Calculated properties

ZnSnN<sub>2</sub> (space group R3m, #160), initial space group R3m / rev-vdW-DF2 / atomic volume: 13.8 A^3/atom
C26H18Se2 (space group P-1), at 1 GPa / r²SCAN+D3(BJ) / lattice parameter a: 9.706 Å / unit cell dimension b: 10.12 Å / c: 10.69 Å / crystal density: 1.822 g/cm³ / mean nearest-neighbour (NN) spacing: 1.171 Å / minimum first-shell distance around Se: 1.908 Å [lab value: C26H18Se2 (P-1): a = 10.598, b = 11.575, c = 9.947 Å (single crystal, 292.2 K, single-crystal X-ray diffraction, on the paper's own axes)]
ZnV2Se4 (space group C2/m), +1% biaxial strain in the (001) plane / PBEsol+DMFT / largest lasting magnetic moment of any d shell in the paramagnetic regime: 0.961 Bohr magnetons / maximum short-time (τ = 0) d-shell moment: 2.061 Bohr magnetons / m*/m<sub>band</sub>: 2.067
TiNb<sub>5</sub>Ir<sub>2</sub> (space group P-4m2, #115) / DFT-PBEsol / electronic density of states near the Fermi level (within about 0.2 eV): 0.659 states/eV per atom